First-principles data

WC gives Cl1 Cu3 S3 Te1 in R3m (biaxially strained by +2% in the (0001) plane) a calculated band gap of 0.64 eV. PBE0@PBE gives Mg1 O6 Zn5 in Cm a calculated band gap of 3.53 eV. HSEsol gives Al1 Cu2 In1 O4 in P-3m1 (biaxially strained by -1% in the (10-10) plane) a calculated band gap of 2.09 eV. LDA gives Mo1 Si4 Zr1 in P2 (+1.6% uniaxial strain parallel to [001]) a calculated band gap of 0.00 eV. PBEsol predicts that In1 N2 Sc1 in C2/m has a calculated band gap of 1.42 eV. r2SCAN gives Ni4N in Pm-3m (+1% biaxial strain in the (110) plane) a calculated band gap of 0.00 eV. HSE03 gives cubic Na3SbSe4 in I-43m (+1% biaxial strain in the (001) plane) a calculated band gap of 1.64 eV. r2SCAN gives Al2 As1 P1 in R3m (cell parameters taken from Ga2PAs) a calculated band gap of 1.70 eV. PBE gives Hf1 O6 Sn1 Sr1 Ti1 in F-43m a calculated band gap of 2.37 eV. PBEsol gives Al2AsSb in P-4m2 (-1% uniaxial strain along [110]) a calculated band gap of 0.61 eV. PBE0@PBE predicts that Ga6P2As3Sb in Cm has a calculated band gap of 1.52 eV. HSE06 gives HfGe in F-43m (on the lattice of PbGe) a calculated band gap of 0.99 eV. As measured, unstrained HfGe (Pnma) has a band gap of 0 eV (metallic, no gap).